DFT (PBEsol) run on InGa2AlO6 (space group R3), uniaxially strained by +1% along [0001] finished: volume = 10.1 Å³/atom
MACE-MPA-0+D3(BJ) (machine-learned potential) run on B2NP (space group Cmm2), under 1 GPa (remark: doubtful: it relaxed to a cell whose proportions differ from the given one's by over 8%) finished: volume = 11.2 Å³/atom
PET-MAD-S 1.6 (machine-learned potential) run on Zr2PtNiSn2 (space group R3m), +3% uniaxial strain along [1-100] finished: volume = 20.6 Å³/atom
DFT (PBE) run on Ni finished: volume = 10.9 Å³/atom [experimental value: volume = 10.94 Å³/atom (293 K, diffraction)]
MACE-MPA-0 (machine-learned potential) run on AlN finished: volume = 10.7 Å³/atom [experimental value: volume = 10.43 Å³/atom (diffraction)]
revPBE run on TaGe (space group F-43m) finished: volume = 25.5 Å³/atom
PET-OMAD-S (machine-learned potential) run on InGa2Al2Sb5 (space group Cm), (010) plane strained biaxially by +2.4% finished: volume = 30.9 Å³/atom
SevenNet-0 (machine-learned potential) run on LaFe2Ge2 (space group I4/mmm) finished: volume = 17.7 Å³/atom
DFT (PBE) run on CoAgCu6 (space group P4/mmm) finished: volume = 12.5 Å³/atom
DFT (PBE) run on SnGe7Si4 (space group Cm), (010) plane strained biaxially by -0.75% finished: volume = 23.3 Å³/atom
PBE+D3(BJ) run on WMoS3Se (space group P3m1) finished: volume = 17.9 Å³/atom
DFT (PBE) run on Fe4Zr2Ti2Ge7 (space group Fmm2) finished: volume = 15.0 Å³/atom
DFT (PBE) run on Mn5Ga3Pb2 (space group Cmcm) finished: volume = 17.0 Å³/atom
DFT (PBE) run on CrVO4 (space group Cmmm), uniaxially strained by -2% along [001] finished: volume = 9.7 Å³/atom [experimental value: unstrained CrVO4 (Cmcm): volume = 11.38 Å³/atom (diffraction)]
DFT-LDA run on Ni2GeSi (space group Pmc21) finished: volume = 12.2 Å³/atom
DFT (PBEsol) run on alpha-Ta2C (space group P-3m1), -1% biaxial strain in the (0001) plane finished: volume = 13.4 Å³/atom [experimental value: unstrained Ta2C (P-3m1): volume = 13.77 Å³/atom (293 K, diffraction)]
DFT-LDA run on SnSi4Ge5 (space group I-4), uniaxially strained by +0.8% along [001] finished: volume = 21.8 Å³/atom
DFT-LDA run on SiTi (space group Fm-3m), -1.5% biaxial strain in the (001) plane finished: volume = 15.1 Å³/atom
DFT (PBEsol) run on t-ZrO2 finished: volume = 11.0 Å³/atom [experimental value: volume = 11.13 Å³/atom (diffraction)]
SevenNet-0 (machine-learned potential) run on LiTlF4 (space group R-3m) finished: volume = 12.8 Å³/atom
DFT (PBE) run on rock-salt SnTe finished: volume = 32.6 Å³/atom [experimental value: volume = 31.11 Å³/atom (diffraction)]
DFT-LDA run on 33R-SiC (space group R3m), uniaxially strained by -3% along [1-100] finished: volume = 10.0 Å³/atom [experimental value: unstrained SiC (P3m1): volume = 10.34 Å³/atom (diffraction)]
r2SCAN meta-GGA run on B2 LaMg (space group Pm-3m) finished: volume = 31.5 Å³/atom [experimental value: volume = 31.17 Å³/atom (diffraction)]
r2SCAN+rVV10 run on Pb4P2S5Te2 (space group R-3m) finished: volume = 25.1 Å³/atom